Calculated properties

| Crystal | Space group | System | Theory | Remark | Result | measured |
|---|---|---|---|---|---|---|
| Fe3Co | Immm | - | DFT-PBEsol | - | lattice constant a 2.801 Å; lattice constant b 3.959 Å; lattice constant c 7.944 Å; density 8.537 g/cm³; mean distance to the nearest neighbour 2.423 Å; shortest distance between two atoms 2.422 Å | - |
| rutile VO2 | - | (100)-oriented surface, 4.5 Å film | DFT (LDA) | - | surface energy 1.3 J/m2 | - |
| Ga2OSTe | Imm2, #44 | point defect I_Te (site 2 of 2), 1 in 6 | DFT-PBEsol | - | substitution energy 0.9 eV | - |
| ordered Ga1.5Al0.5O3 | Cm, #8 | point defect V_O⁰ (site 5 of 6), 30-atom cell | DFT-PBE | - | calculated widest gap near the Fermi level 2.604 eV; calculated gap between filled and empty levels 2.604 eV | Ga1.5Al0.5O3 (alloy, monoclinic beta, C2/m): band gap = 5.15 eV (film, XPS energy loss onset) |
| ordered In0.75Ga0.25Se | Cm, #8 | 2D slab, 1 layer | PBE+D4 | doubtful | ionization energy 6.0 eV | - |
| Li2Si | R-3m | Ag substituting for Li (13-fold site), 6.25% Ag | revPBE+D3(BJ) | - | density of states within about 0.4 eV of the Fermi level 0.186 states/eV per atom | - |
| In2GaAlP4 | I-4, #82 | point defect V_In⁰ (site 1 of 2), 32-atom cell, from the pure elements | r²SCAN+D3(BJ) | doubtful: it includes the strain energy of another functional's geometry | defect formation energy 4.8 eV | - |
| β-Nb2N | - | - | DFT-PBE | doubtful: it includes the strain energy of another functional's geometry | energy of formation -1.0 eV/atom | formation enthalpy = -255.6 kJ/mol (298.15 K, combustion bomb calorimetry) |
| MnFeTi2O6 | R3 | V substituting for Ti (site 2 of 2), 1 in 8 | DFT-PBEsol | not the ground state; doubtful | net spin moment of the cell 35 μB; largest spin moment on one atom 3.790 μB | - |
| MoTe2 | P2_1/m, #11 | 2D slab, 1 layer | rev-vdW-DF2 | - | work function 4.7 eV | MoTe2 (1T' (monoclinic), P21/m): work function = 4.5 eV (film, UPS) |
| rutile-type MgF2 | - | (001)-oriented surface, 7.7 Å film | PET-MAD-S 1.6 (machine-learned potential) | - | surface energy 1.2 J/m2 | - |
| NiIn2 | I4/mcm | - | PET-OMat-S (machine-learned potential) | - | lowest optical phonon at the zone centre (negative if imaginary) 64.12 cm⁻¹ | - |